Within HSE06+D3(BJ), a sheet of Sb6Se4Te5 in C2/m, #12 (2 monolayers) is found to have a calculated minimum direct band gap of 0.468 eV.

Within sX-LDA, the (100) facet of AgTe2Tl3 in P21/c, #14 (film thickness 9.9 Å) is found to have a calculated minimum direct band gap of 1.057 eV.

Within r²SCAN, the (11-20) facet of LuNaSe2 in R-3m, #166 (film thickness 10.0 Å) is found to have a calculated minimum direct band gap of 2.064 eV.

Within HSE06, the (010) facet of Cd2CuGaS4 in Cm, #8 (film thickness 3.9 Å) is found to have a calculated minimum direct band gap of 2.675 eV.

ordered In0.2Ga0.8As0.2Sb0.8 in Cm, #8 was studied in HSE06, where its calculated minimum direct band gap equals 0.442 eV.

The (010) facet of Cd2HgSe2Te in Cm, #8 (film thickness 6.6 Å) was studied in HSE06, where its calculated minimum direct band gap equals 1.952 eV.

Within HSE06, the (010) facet of lithium metazirconate in Cmmm, #65 (film thickness 9.5 Å) is found to have a calculated minimum direct band gap of 5.839 eV. When bulk Li2ZrO3 (C2/c) is measured, the smallest direct gap is 5.5 eV (powder, UV-vis diffuse reflectance).

Within HISS, the (010) facet of CdN2Si in Pna21, #33 (film thickness 6.7 Å) is found to have a calculated minimum direct band gap of 3.607 eV.

Within HSE06, the (010) facet of BaITe in Immm, #71 (film thickness 9.7 Å) is found to have a calculated minimum direct band gap of 2.003 eV.

Within HSE06, the (110) facet of H6KRhSr in F-43m, #216 (film thickness 8.1 Å) is found to have a calculated minimum direct band gap of 4.292 eV.

Within GAM, the (010) facet of Pb3Se5Sn2 in Immm, #71 (film thickness 9.1 Å) is found to have a calculated minimum direct band gap of 0.674 eV.

The (11-20) facet of BiCsGaH in P3m1, #156 (film thickness 9.1 Å) was studied in HISS, where its calculated minimum direct band gap equals 1.802 eV.

Within LDA, the (110) facet of Bi2O6Se in Ccce, #68 (film thickness 5.3 Å) is found to have a calculated minimum direct band gap of 3.040 eV.

A sheet of Se2Te in C2/m, #12 (1-layer) was studied in rVV10, where its calculated minimum direct band gap equals 1.679 eV.

Within r²SCAN, the (100) facet of BaN4WZr in P21/m, #11 (film thickness 10.9 Å) is found to have a calculated minimum direct band gap of 1.783 eV.

Within HISS, the (100) surface of K3VO4 in I-42m (5.6 Å film) is found to have a calculated minimum direct band gap of 4.542 eV.

Within HSE06, the (010) surface of MgBeSe2 in Cm (9.6 Å film) is found to have a calculated minimum direct band gap of 3.744 eV.

A sheet of Cl6Li2Te in P-31m, #162 (2 monolayers) was studied in vdW-DF3-opt1, where its calculated minimum direct band gap equals 2.937 eV.

The (100) facet of Ag3PSe4 in Pmn21, #31 (film thickness 7.8 Å) was studied in HSE12, where its calculated minimum direct band gap equals 2.805 eV.

Within PBEsol, the (100) facet of AlBaGaTe4 in P4/nbm, #125 (film thickness 16.8 Å) is found to have a calculated minimum direct band gap of 1.127 eV.

The (100) facet of CdCs2GeTe4 in I-42m, #121 (film thickness 18.0 Å) was studied in HISS+SOC, where its calculated minimum direct band gap equals 1.746 eV.

Within HISS, the (010) facet of La2N4W in Fddd, #70 (film thickness 8.0 Å) is found to have a calculated minimum direct band gap of 2.191 eV.

Within HSE06, the (100) facet of Cl6HgPdTl2 in C2/m, #12 (film thickness 10.3 Å) is found to have a calculated minimum direct band gap of 3.094 eV.

The (11-20) facet of Ca2SrTe3 in P-3m1, #164 (film thickness 13.6 Å) was studied in GAM, where its calculated minimum direct band gap equals 1.583 eV.

Within HSE06, a (11-20) film of AlBaHSn (thickness: approx. 11 Å, indexing: ordered cell, substitution: Cl for outermost H) is found to have a calculated minimum direct band gap of 0.967 eV.

Al2MnV in F-43m, #216 was studied in HISS, where its calculated minimum direct band gap equals 0.606 eV and its hole conductivity effective mass (directional harmonic mean) equals 0.447 m₀.

The (111) facet of thorium(IV) sulfide in Fm-3m, #225 (film thickness 11.4 Å) was studied in HSE06, where its calculated minimum direct band gap equals 3.586 eV.

Within HISS, a (110) film of CuGeP2 (about 8 Å thick (on the ordered crystal's own axes), with As for the outermost P) (remark: doubtful) is found to have a calculated minimum direct band gap of 0.464 eV.

A sheet of LiH2N in C2/c (3 layers) was studied in GW (G₀W₀@r2SCAN) (remark: doubtful), where its calculated minimum direct band gap equals 5.852 eV.

Within HSE06, the (010) facet of BrHORb2 in P21/m, #11 (film thickness 4.4 Å) is found to have a calculated minimum direct band gap of 4.503 eV.

AuPSr in Cmc21, #36 was studied in HSE06, where its calculated minimum direct band gap equals 0.730 eV.

Within PBEsol, the (11-20) facet of iridium trifluoride in R-3c, #167 (film thickness 7.4 Å) is found to have a calculated minimum direct band gap of 0.236 eV.